Simulation summary

EAM (force field) run on CuCo3WTa in R3m finished: bulk modulus B = 200 GPa
MACE-MPA-0+D3(BJ) (machine-learned potential) run on Sc2La3N5 in C2/m finished: heat of formation = -1.59 eV atom⁻¹
PBEsol run on ZrHfS2Se2, atomically thin sheet, in-plane εxx = εyy = -1% finished: E_strained − E_unstrained = 2.477 meV per atom, avg. in-plane σ2D (tension > 0) = -0.932 N/m
CHGNet 0.3.0 (machine-learned potential) run on Mg2Si in Fm-3m finished: volume per atom = 21.5 Å³/atom [observed: volume 21.34 Å³/atom (diffraction)]
LDA run on In2TeS in Ama2, at 2 GPa finished: maximum first-shell bond length around indium = 4.101 Å, ΔV/V = -5.940 %
r²SCAN run on AuPd in Pm-3m, constrained to the PdCu lattice finished: density of electronic states g(E) within roughly 0.2 eV on either side of the Fermi level = 0.485 states/eV per atom, mean carrier speed at the Fermi energy = 6.072 10⁵ m/s, Hill shear modulus = 83.59 GPa, Young's modulus E in the Hill approximation = 236.5 GPa, stiffness matrix element C11 = 478.3 GPa, stiffness matrix element C12 = 452.9 GPa
revPBE run on HfZrMo2N4 in Cm (remark: doubtful: it includes the strain energy of another functional's geometry) finished: heat of formation = -0.85 eV atom⁻¹
PBE run on Gd2O2Se in P-3m1, ε_[0001] = -2.4%, uniaxial finished: mean transverse strain ε_trans = 0.689 %